At the r²SCAN, against HSE06's band edges level, Pd replacing Ge in scheelite-type hafnium germanate shows a defect's donor level, below the conduction-band bottom of 5.08 eV, a defect's acceptor level, above the valence-band top of 2.70 eV, a defect's deepest level, from the nearer band edge of 2.70 eV, a peak of the defect's emission of 2.44 eV and a defect's classical barrier to capture of 1.39 eV.

According to DFT (r2SCAN), L10 FePd in P4/mmm has an elongation of the equilibrium shape of 1.095, a flatness of the equilibrium shape of 1, a share of the equilibrium shape on its main form of face of 41 %, a mean surface energy of the equilibrium shape of 1.89 J/m², a formation energy of a 5 nm particle of 0.087 eV per atom and a sphericity of the equilibrium shape of 0.95.

At the a hybrid's calculation of manganese's light (HSE06 ΔSCF on r²SCAN+U's structure, scaled to measurement) level, cadmium chloride in R-3m shows an energy of Mn²⁺'s emission of 1.886 eV.

According to hybrid DFT (HSE06), O3P4S6 in P2_1/m has a calculated least direct gap of 4.13 eV.

At the hybrid DFT (HSE06) level, Mn2Te3O8 in C2/c shows a calculated band gap of 3.45 eV.

According to r²SCAN+rVV10, Cd8Cu16RuS16Sn7Te16 in Fmm2 has a volume of 24.7 Å³ per atom.

According to r²SCAN+rVV10, barium zinc fluoride (Ba6Zn7F26) in C2/m has a volume of 13.8 Å³ per atom. Measurements on it find a volume of 14.16 Å³/atom (diffraction).

According to r²SCAN+rVV10, the (11-2) face of Ag2SSe3SiZn in Cm (remark: about 0.9 eV more on a face of like energy) has a semilocal electron affinity of 4.27 eV and a semilocal ionisation energy of 5.32 eV.